Calculated properties

| compound | space group | method | result | observed |
|---|---|---|---|---|
| cesium tetrachlorocuprate(II) | No. 62 | r²SCAN | volume 33.1 Å³ per atom | volume = 32.85 Å³/atom (diffraction) |
| rubidium metaphosphate | No. 9 | HSE06 | volume 18.4 Å³ per atom | RbPO3 (P21/c): volume = 16.50 Å³/atom (diffraction) |
| ZnCo2O3 | No. 36 | a test of r2SCAN+U's magnetic order (no splitting calculated) | mean altermagnetic splitting in HSE06 0.000 eV | - |
| NaMoCl6 | No. 2 | r2SCAN+U+rVV10 | density 2.80 g/cm³; energy above competing phases 32 meV/atom | - |